Computed values

At the r²SCAN level, Co₇Pd (space group Fm3̄m) shows a magnetic moment of 1.71 μB/atom.
According to r²SCAN, LiGe₂VO₆ (space group P2₁/c) has a magnetic moment of 0.00 μB/atom.
According to HSE06, PbSi₃O₈ (space group P3₂21) has a magnetic moment of 0.00 μB/atom.
At the r²SCAN level, Mg₂HgSe₃ (space group Cmc2₁) shows a magnetic moment of 0.00 μB/atom.
At the r2SCAN+rVV10 level, Li₃Mg₂Sn₃ (space group C2/m) shows a magnetic moment of 0.00 μB/atom.
At the r²SCAN level, Hf₂Pd₃Hg (space group P4mm) shows a magnetic moment of 0.00 μB/atom.
At the r2SCANh level, Ag₂MgGeSe₄ (space group I4̄) shows a magnetic moment of 0.00 μB/atom.
According to HSE06, Mg₇SiN₆ (space group Ibam) has a magnetic moment of 0.00 μB/atom.
At the r2SCAN+rVV10 level, Mg₄Al₃ (space group P6/mmm) shows a magnetic moment of 0.00 μB/atom.
At the r²SCAN level, RbC₆ (space group P6₃/mmc) shows a magnetic moment of 0.00 μB/atom.
According to r²SCAN, FeCo₅Ga₄ (space group R3̄m) has a magnetic moment of 0.00 μB/atom.
According to r²SCAN, ThOs₄B₄ (space group P4₂/n) has a magnetic moment of 0.00 μB/atom.
At the r2SCANh level, Ca₃Al₂Si₃O₁₂ (space group Ia3̄d) shows a magnetic moment of 0.00 μB/atom.
At the r2SCAN+U level, PbCu₂O₂ (space group C2/c) shows a magnetic moment of 0.00 μB/atom.
According to PBEsol, Hf₃SnC (space group Cmcm) has a magnetic moment of 0.00 μB/atom.
According to r²SCAN, NdPd₃Se₄ (space group Pm3̄n) (remark: 4f moments left out) has a magnetic moment of 0.00 μB/atom.
According to r²SCAN, CsMo₆Se₇ (space group R3̄) has a magnetic moment of 0.00 μB/atom.
According to r²SCAN, Ba₃Fe₃SbSi₂O₁₄ (space group P321) (remark: the magnetic order is undecided) has a magnetic moment of 0.22 μB/atom.
According to r2SCAN+rVV10, Pb₂IClF₂ (space group P4mm) has a magnetic moment of 0.00 μB/atom.
According to r2SCAN+rVV10, PtAu (space group R3̄m) has a magnetic moment of 0.00 μB/atom.
According to r²SCAN, Zr6ZnSb2 (space group P-62m) has a magnetic moment of 0.00 μB/atom.
According to r2SCANh, ZnMoN₂ (space group P6₃mc) has a magnetic moment of 0.00 μB/atom.
According to r²SCAN, K₂Te₂ (space group P6₃/mmc) has a magnetic moment of 0.00 μB/atom.
According to r²SCAN, K2PbO3 (space group Cmc21) has a magnetic moment of 0.00 μB/atom.
At the HSE06 level, Hg2PbSiP4 (space group I-4) shows a magnetic moment of 0.00 μB/atom.
According to r²SCAN, inverse Heusler Fe2CoSi (space group F-43m) has a magnetic moment of 1.31 μB/atom. When it is measured, the saturation moment per atom is 1.3 μB (polycrystal, 1.8 K, SQUID magnetometry).
According to r²SCAN, Sc2RuZn3 (space group P63/mmc) has a magnetic moment of 0.00 μB/atom.
According to r²SCAN, BaRhBi (space group C2/m) has a magnetic moment of 0.00 μB/atom.
According to r²SCAN, FeRh₄Si₂ (space group R3̄m) (remark: the magnetic order is undecided) has a magnetic moment of 0.61 μB/atom.
According to r²SCAN, Rb₂PtC₂ (space group P3̄m1) has a magnetic moment of 0.00 μB/atom.
According to r²SCAN, Sc₂CoZn (space group Fm3̄m) has a magnetic moment of 0.14 μB/atom.
At the HSE06 level, Sr₄Zr₃TiO₁₂ (space group P4/mmm) shows a magnetic moment of 0.00 μB/atom.